crystal & symmetry & system & method & result & expt. \\
\hline
InGa$_{2}$As$_{3}$ & Cm & shear strain of +4.5% between the [100] and [010] directions & DFT (PBE) & elastic strain energy 4.586 meV/atom; shear stress component 1.276 GPa & - \\
PtSi & F-43m & - & SevenNet-l3i5 (machine-learned potential) & formation energy per atom -0.4 eV atom⁻¹ & PtSi (Pnma): formation enthalpy -120 kJ/mol (298.15 K) \\
TaNbP$_{2}$ & Imm2 & (001) biaxial strain, ε = -1% & DFT (PBE) & elastic strain energy 3.967 meV/atom; mean in-plane stress σ$_{∥}$ (positive = tensile) -3.845 GPa & - \\
ScGa2BN4 & Cm & at 5 GPa & DFT (PBEsol) & cell volume per atom 10 A^3/atom & - \\